DFT results

Ge₂SiC (space group R3m, No. 160) | DFT (PBE) (remark: doubtful: it includes the strain energy of another functional's geometry) | enthalpy of formation 0.56 eV atom⁻¹
InGaSe₂ (space group P2/m, No. 10) | DFT (PBE) | atomic volume 24.0 Å3/atom
Mg₄Se₃Te (space group Cm, No. 8) | DFT-LDA | atomic volume 27.1 Å3/atom
B2 PtAl (space group Pm-3m), (110) surface, 13.0 Å film | DFT-LDA | workfunction 4.82 eV
pyrite-type PtBi₂ (space group Pa3̄, No. 205), neutral platinum vacancy, 24-atom cell | r2SCAN meta-GGA | N(E) within ~0.4 eV of EF 0.447 states/eV per atom
InGa₃Te₂Se₂ (space group P3m1, No. 156) | HSE06@PBE | calculated largest energy gap near the Fermi level 0.738 eV | calculated gap between the highest occupied and lowest unoccupied levels 0.738 eV
Sn₂SiGeO₈ (space group Immm, No. 71) | DFT (PBEsol) | mass density 6.222 g/cc | average nearest-neighbor distance ⟨dNN⟩ 1.863 angstrom | lattice parameter a 6.019 angstrom | cell parameter along the b axis 6.367 angstrom | cell length c 6.492 angstrom | average bond length from Ge to its 6 closest atoms 1.924 angstrom
CdHgS2 (space group R3m) | PET-OMat-S (machine-learned potential) | atomic volume 26.5 Å3/atom
TiB (space group Pnma, No. 62), (001) surface plane, 4.5 Å film | DFT (PBEsol) | workfunction 3.90 eV
MgZnSSe (space group P3m1), (11-20) surface, 16.1 Å film | MACE-MPA-0 (machine-learned potential) | surface energy 0.29 J/m²
c-BP, neutral boron vacancy, 54-atom cell, P-rich | PET-OMat-S (machine-learned potential) | ΔEf 2.82 eV
W₂MoS₈O (space group Cmmm, No. 65) | DFT (PBE) | atomic volume 26.8 Å3/atom
CsFeSe₂ (space group Immm, No. 71), neutral cesium vacancy, 32-atom cell | DFT (PBE) | average outward displacement of the defect's nearest neighbors -0.036 angstrom | largest displacement of a host atom 0.568 angstrom
Co₃Ni₂ (space group C2/m, No. 12), (001) surface plane, 11.6 Å film | DFT (PBEsol) | N(E) within ~0.2 eV of EF 1.175 states/eV per atom | spin polarization around the Fermi energy -71.49 % | maximum atom-resolved spin moment 1.851 μB
MgO (space group F-43m), (110) surface, 16.3 Å film | DFT (PBE) | ionization potential 5.52 eV [observed: MgO (Fm-3m): ionisation energy = 6.7 eV (MIES)]
HfZrS₂Se₂ (space group P3̄m1, No. 164), neutral sulfur vacancy, 24-atom cell, from the pure elements | DFT-LDA (remark: doubtful: it includes the strain energy of another functional's geometry) | ΔEf 4.36 eV
FeGaCl₆ (space group R3, No. 146) | rev-vdW-DF2 (remark: doubtful: the run may have ended in a false, metastable or unconverged electronic or spin state) | atomic volume 21.5 Å3/atom
GeSe₂ (space group Fdd2, No. 43), (010) surface plane, 9.8 Å film | TPSS | EA 4.54 eV
PtS₂, neutral sulfur antisite on the platinum site in a sheet, 36-atom cell | HSE06@PBE | calculated largest energy gap near the Fermi level 1.538 eV | calculated gap between the highest occupied and lowest unoccupied levels 1.538 eV
Ga3PAs2 (space group Imm2), (100) surface, 8.0 Å film | PBE+D3 (remark: doubtful: it includes the strain energy of another functional's geometry) | surface energy 0.80 J/m²
Ca2ZrHfO6 (space group R3m) | r2SCAN meta-GGA | atomic volume 13.9 Å3/atom
Sc₂TaNbO₈ (space group Immm, No. 71) | SevenNet-0 (machine-learned potential) | atomic volume 12.3 Å3/atom
fcc Li, (001) surface plane, 6.5 Å film | revPBE | N(E) within ~0.2 eV of EF 0.606 states/eV per atom
1T-VTe2 (space group P-3m1), sheet, 5 layers | PBE+D3(BJ) | workfunction 4.60 eV [observed: VTe2 (P-3m1): work function = 4.7 eV (film, 1 layer, (001) face, 300 K, synchrotron photoemission)]